Calculated properties

compound & symmetry & system & theory & remark & result & experiment \\
\hline
Pb5CdS3Se3 & Pmm2 & neutral Cd interstitial, 24-atom cell, from the pure elements & r2SCAN & - & defect formation energy 1.75 eV & - \\
15R-SiC & R3m & O substituting for C (site 2 of 5), 1 in 35 & HSE06 & - & calculated widest band gap in the vicinity of the Fermi level 2.474 eV; calculated gap between the highest occupied and lowest unoccupied levels 0.000 eV & undoped SiC (15R, R3m): band gap 3.05 eV (indirect, exciton gap) \\
distrontium cuprate & Immm, orthorhombic & Na-on-Sr substitution (NaSr), 1 of 10 replaced & PBEsol & - & electronic density of states near the Fermi level (within about 0.4 eV) 0.102 states/eV per atom & - \\
ZrTiTe3 & P21/m & (010) surface, 7.6 Å film & HSE06 & doubtful: this k-mesh is coarse for a metal & valence band maximum below the vacuum level 4.84 eV & - \\
Si$_3$CGe$_2$ & C222$_1$, orthorhombic & - & r2SCAN & - & calculated widest band gap in the vicinity of the Fermi level 0.568 eV; calculated gap between the highest occupied and lowest unoccupied levels 0.568 eV & - \\
Sn$_5$Ge$_7$ & P2, monoclinic & - & optB88-vdW & - & electronic density of states near the Fermi level (within about 0.4 eV) 0.086 states/eV per atom & - \\
RhAsS & P2$_1$3, cubic & (001) slab, 11.5-Å-thick slab & sX-LDA & - & electron affinity 4.87 eV & - \\
PdAu$_7$Ag$_4$ & P$\bar{1}$, triclinic & neutral Au vacancy defect (VAu) (site 2 of 4), 24-atom simulation cell, with respect to the elemental phases & r2SCAN & - & defect formation energy 0.87 eV & - \\
Cs2SeF4Cl2 & I4/m & - & PBE0 & - & calculated widest band gap in the vicinity of the Fermi level 4.685 eV; calculated gap between the highest occupied and lowest unoccupied levels 4.685 eV & - \\
tin dioxide & Pnma, orthorhombic & (100) slab, 9.2-Å-thick slab & HSE06 & - & calculated band gap 1.88 eV & bulk SnO2 (P42/mnm): band gap 3.3 eV (powder, diffuse-reflectance absorption edge) \\
6H-Ba$_4$Ta$_2$O$_9$ & P6$_3$/m, hexagonal & Zr-on-Ta substitution (ZrTa), 1 of 4 replaced & TASK & - & total magnetic moment per cell 1.004 μ_B; largest local magnetic moment (spin contribution) 0.455 μ_B & - \\
Hf$_4$NiAl & P4/mcc, tetragonal & neutral Hf vacancy defect (VHf), 24-atom supercell & mBEEF & - & electronic density of states near the Fermi level (within about 0.4 eV) 1.044 states/eV per atom & - \\
AlGaGe$_2$O$_7$ & Cc, monoclinic & - & PBEsol & - & cell volume per atom 11.8 Å³/atom & - \\
half-Heusler TiPtGe & - & Ru-on-Ge substitution (RuGe), 1 of 8 replaced & HSE06 & - & calculated widest band gap in the vicinity of the Fermi level 0.725 eV; calculated gap between the highest occupied and lowest unoccupied levels 0.725 eV & - \\
Ga6Sn & P4/nbm & (101) surface, 11.8 Å film & HSE06 & - & calculated band gap 0.00 eV & - \\
Cs$_4$HClBr$_2$ & P2/m, monoclinic & neutral Br vacancy defect (VBr) (site 2 of 2), 32-atom simulation cell, with respect to the elemental phases & HSE06 & - & defect formation energy 4.24 eV & - \\
MnFe2Ni3 & Amm2 & (110) surface, 3.7 Å film & MEAM (force field) & - & surface energy per unit area 2.09 J m⁻² & - \\
Ru$_7$Ge$_2$Si$_5$ & P4/mmm, tetragonal & Ga-on-Si substitution (GaSi) (site 2 of 3), Ga doping level: 20% & WC & - & electronic density of states near the Fermi level (within about 0.4 eV) 0.238 states/eV per atom & - \\
Ca$_3$ScAu$_4$ & P4/mmm, tetragonal & Ga-on-Au substitution (GaAu) (14-fold site), 1 of 16 replaced & r2SCAN+SOC & doubtful: it includes the strain energy of another functional's geometry & substitution energy E$_{sub}$ 0.75 eV & - \\
ZrTiMo2C4 & C2/m & (010) surface, 7.7 Å film & PET-OMat-S (machine-learned potential) & - & surface energy per unit area 2.67 J m⁻² & - \\
Pd$_2$GeO$_6$ & C2/m, monoclinic & sheet, 2L & HSEsol & - & calculated band gap 3.05 eV & - \\
silica & P6$_3$22, hexagonal & - & HSE06 & - & calculated widest band gap in the vicinity of the Fermi level 7.342 eV; calculated gap between the highest occupied and lowest unoccupied levels 7.342 eV & SiO2 (phase not stated): band gap 9.0 eV (indirect) \\
Sr$_2$CuGa & R3m, rhombohedral & - & PET-MAD-S 1.6 (machine-learned potential) & without LO-TO splitting & highest optical phonon frequency at Γ 173 cm^-1 & - \\
KIn2F7 & Cmmm & - & PET-MAD-S 1.6 (machine-learned potential) & - & G$_{VRH}$ 30.80 GPa; aggregate Young's modulus Y (VRH) 81.61 GPa; frequency of the highest optical mode at Γ in the computed cell 548.2 cm^-1; Poisson's ratio ν$_H$ in the Hill approximation 0.325; longitudinal wave speed c$_L$ in a polycrystal 5.161 km s⁻¹; polycrystalline transverse sound velocity 2.628 km s⁻¹ & - \\
Rb$_2$TcCl$_2$I$_4$ & C2/m, monoclinic & (110) slab, 6.1-Å-thick slab & HSE06 & doubtful: the run may have ended in a false, metastable or unconverged electronic or spin state & electronic density of states near the Fermi level (within about 0.2 eV) 0.459 states/eV per atom & - \\
KInIBr$_2$ & P1, triclinic & - & r2SCAN+D3(BJ) & - & cell volume per atom 37.8 Å³/atom & - \\
Sr$_3$Zn$_2$Sn$_2$ & Immm, orthorhombic & neutral Sn interstitial (Sn$_{i}$), 35-atom simulation cell, with respect to the elemental phases & HSE06 & doubtful: it includes the strain energy of another functional's geometry & defect formation energy 0.54 eV & - \\
InGa5As3Sb3 & Pmm2 & neutral Ga vacancy (site 5 of 5), 24-atom cell, from the pure elements & HSE06 & doubtful: it includes the strain energy of another functional's geometry & defect formation energy 3.95 eV & - \\
Ca5ZnPb3 & P63/mcm & - & PET-OMAD-S (machine-learned potential) & - & formation energy per atom -0.52 eV per atom & - \\
Nb4WC2N3 & P3m1 & - & PBEsol & - & electronic density of states near the Fermi level (within about 0.4 eV) 0.342 states/eV per atom; G$_{VRH}$ 191.6 GPa; aggregate Young's modulus Y (VRH) 480.6 GPa; elastic stiffness coefficient c$_{11}$ 572.7 GPa; elastic stiffness coefficient c$_{12}$ 215.0 GPa; elastic stiffness coefficient c$_{13}$ 152.0 GPa & - \\
NiCu$_4$Ag$_2$Zn & P4/mmm, tetragonal & - & r2SCAN & - & formation energy per atom 0.08 eV per atom & - \\
LaY$_2$In$_9$ & P4/mmm, tetragonal & Sc-on-Y substitution (ScY), 1 of 4 replaced & PET-OMat-S (machine-learned potential) & - & substitution energy E$_{sub}$ 0.53 eV & - \\